Within r²SCAN, tetragonal NbN (I4_1md) is found to have a Hill shear modulus of 244.9 GPa, a VRH Young's modulus of 589.4 GPa, an elastic stiffness constant C11 of 726.5 GPa, an elastic stiffness constant C12 of 151.2 GPa and an elastic stiffness constant C13 of 145.9 GPa. In the lab, NbN (hexagonal epsilon-NbN, P63/mmc) shows a shear modulus of 200.5 GPa (ceramic, 300 K, ultrasonic interferometry). In the lab, NbN (ε, hexagonal, P63/mmc) shows a Young's modulus of 483.4 GPa. cubic CeN (Fm-3m) was studied in r²SCAN, where its ⟨vF⟩ equals 2.304 10⁵ m/s. Within PBEsol, rhombohedral InGa4As2Sb3 (R3m) (+3% biaxial strain in the (0001) plane) is found to have an elastic strain energy of 16.85 meV per atom and a mean in-plane normal stress in the tension-positive convention of 3.202 GPa. rhombohedral ordered InTe0.5S0.5 (R-3m) (at 1.5 GPa) was studied in revTPSS, where its DOS within ~0.2 eV of EF equals 0.456 states/eV per atom and its ⟨vF⟩ equals 7.570 10⁵ m/s.